First-principles data

crystal & symmetry & system & lab value & method & result \\
\hline
Ga1 Te3 Zr3 & P2$_1$/m, No. 11 & - & - & r²SCAN & magnetic moment 0.0 μB per atom \\
YCu2ScTe4 & I-4 & - & - & r2SCAN+rVV10 & volume 31 Å³ per atom \\
O2 Sc5 & C2/c, No. 15 & - & - & r²SCAN & surface energy of the lowest termination of the easiest face 1.19 J/m²; work function of the lowest termination of the easiest face 3.30 eV \\
Li2AuSb & F-43m & - & volume 16.71 Å³/atom (diffraction) & r2SCAN+rVV10 & volume 17 Å³ per atom \\
CuBeGaSe3 & Cm & (010) surface & - & HSE06, as a correction to r2SCAN+rVV10 & ionisation energy by HSE06 5.35 eV; electron affinity by HSE06 at the most stable face 3.37 eV \\
Ac4 Pb1 Se3 & I4/mmm, No. 139 & - & - & r2SCAN+rVV10 & volume 34 Å³ per atom \\
Bi1 Ca2 Pd2 & Immm, No. 71 & - & - & r2SCAN+rVV10 & elongation of the equilibrium shape 1.05; flatness of the equilibrium shape 1.081; mean surface energy of the equilibrium shape 0.92 J/m²; formation energy of a 5 nm particle -0.611 eV per atom; sphericity of the equilibrium shape 0.93 \\
Ga1 N4 Zr6 & Cmcm, No. 63 & - & - & GGA-PBEsol & formation energy -1.6 eV per atom \\